Computed values

r²SCAN+SOC run on orthorhombic PtSi [Pnma] finished: volume = 15 A^3/atom [experiment: volume = 14.95 Å³/atom (diffraction)]
DFT (PBEsol) run on ordered Cd0.5Zn0.5SiAs2 [I-4] finished: elastic stiffness coefficient c13 = 55.00 GPa, elastic stiffness coefficient c33 = 99.56 GPa, elastic stiffness coefficient c44 = 50.15 GPa, VRH Poisson's ratio = 0.274, longitudinal wave velocity of the polycrystalline aggregate = 4.954 km s⁻¹, shear sound speed (polycrystalline) = 2.765 km s⁻¹
optPBE-vdW run on SrMg2H6 [P-31m], -2.25% biaxial strain in the (11-20) plane, other dimensions held finished: lowest zone-centre optic mode frequency (negative when imaginary) = 86.11 cm-1
PET-OMAD-S (machine-learned potential) run on Cu2ZnBr4 [P-42m], at 3 GPa (remark: without LO-TO splitting) finished: maximum zone-center phonon frequency (no LO-TO splitting) = 226 cm-1
DFT (PBEsol) run on ordered Mg2Sn0.5Si0.5O4 [I-4] finished: elastic stiffness coefficient c33 = 143.7 GPa, elastic stiffness coefficient c44 = 44.66 GPa, VRH Poisson's ratio = 0.365
HSE06 hybrid DFT run on Sr2Ir3Cu [R-3m] finished: N(E) within ~0.2 eV of E_F = 0.727 states/eV per atom
HSEsol run on BaZnGe [P6_3/mmc], +2.4% biaxial strain in the (0001) plane finished: theoretical energy gap = 0.0 eV
PBE0 run on mercuric fluorosilicate [R-3] finished: lowest zone-centre optic mode frequency (negative when imaginary) = 91.19 cm-1
DFT-LDA run on V2MoCr [F-43m], +3% biaxial strain in the (001) plane finished: volume = 13 A^3/atom
PBEsol+DMFT run on TiTaNb [P3m1] finished: largest paramagnetic-state d-shell local moment at long times = 0.198 μB, instantaneous d-shell moment (maximum over sites) = 1.745 μB, mass enhancement factor = 1.115
DFT (PBEsol) run on MgZnPbSnS4 [P2/m] finished: formation enthalpy = -0.7 eV/atom
r2SCAN meta-GGA run on Ag2Pd3Zn [P4/mmm] finished: formation enthalpy = -0.3 eV/atom
r2SCAN meta-GGA run on zinc-blende aluminum arsenide [F-43m] finished: compression modulus = 77 GPa [experiment: bulk modulus = 77 GPa (zincblende)]
r2SCAN meta-GGA run on V3PdN [Pm-3m] finished: volume = 12 A^3/atom
MACE-MPA-0 (machine-learned potential) run on RbCl2 [I4/mmm] finished: volume = 38 A^3/atom
WC run on tetragonal perovskite SRO [I4/mcm], +1% biaxial strain in the (110) plane finished: N(E) within ~0.2 eV of E_F = 0.522 states/eV per atom, spin polarization P close to the Fermi level = -15.62 %, largest local magnetic moment (spin contribution) = 1.071 μB [experiment: unstrained SrRuO3 (Pnma): ordered moment = 1.4 μB (for Ru, neutron powder diffraction)]